DFT results

Formula & Space group & System & Method & Volume [Å³/atom] & observed \\
\hline
Cd2 Mg2 S1 Te3 & No. 8 & - & r2SCAN0 & 31.1 & - \\
Ag1 Nb1 Ti1 W1 & No. 47 & - & TM & 16.6 & - \\
BaLaAuS3 & Cmcm & - & HSE & 26.0 & - \\
MnCu2Al Heusler alloy & Fm-3m & - & GGA-PBEsol & 12.5 & volume = 13.17 Å³/atom (diffraction) \\
3R-molybdenum ditelluride & - & +3% biaxial strain parallel to (0001) & rev-vdW-DF2 & 26.7 & unstrained MoTe2 (P63/mmc): volume = 24.96 Å³/atom (diffraction) \\
Br4 Cl2 Hf1 K2 & No. 12 & - & r²SCAN & 31.6 & - \\
Co2 Ge2 Sr1 & No. 139 & - & GGA-PBEsol & 16.9 & - \\
OsSb4 & C2221 & - & r²SCAN & 25.7 & - \\
Hg2SeTe & P3m1 & - & GGA-PBEsol & 31.7 & - \\
Hg7Se6Te & R3m & at 1.5 GPa & GGA-PBEsol & 28.8 & - \\
C3 Ge1 Si4 & No. 215 & -3% biaxial strain parallel to (001) & DFT-LDA & 11.8 & - \\
As4 Be1 Pb2 Zn1 & No. 121 & - & r²SCAN & 25.1 & - \\
Cr1 Ge2 & No. 69 & - & PET-OMat-S (machine-learned potential) & 14.1 & - \\
Fe1 Ni1 Pt2 & No. 123 & - & r²SCAN & 13.5 & - \\
Cs2 H6 In1 Na1 & No. 225 & - & OFR2 & 16.7 & - \\
rhombohedral boron nitride & - & at 3 GPa & DFT-LDA & 8.0 & BN (F-43m) at ambient pressure: volume = 5.91 Å³/atom (diffraction) \\
Bi1 F6 Ga1 & No. 148 & +0.5% biaxial strain parallel to (11-20) & PBE0+SOC & 16.6 & - \\
BaScCu2Si2 & P-3m1 & - & HSE & 20.2 & - \\
La1 Ni2 Si1 & No. 59 & - & r2SCAN+rVV10 & 17.2 & La1 Ni2 Si1 (R-3m): volume = 17.63 Å³/atom (293 K, diffraction) \\
Al5 As1 Sb4 & No. 160 & - & GAM & 29.5 & - \\
Sc2Se3 (scandium(III) selenide) & No. 71 & - & LAK & 25.4 & - \\
Rb4AuICl2 & P2/m & - & r²SCAN & 41.1 & - \\
Ti2InC MAX phase & - & +1.2% biaxial strain parallel to (10-10) & PET-OMat-S (machine-learned potential) & 15.5 & - \\
antifluorite magnesium silicide & - & - & PET-MAD-S 1.6 (machine-learned potential) & 21.1 & volume = 21.34 Å³/atom (diffraction) \\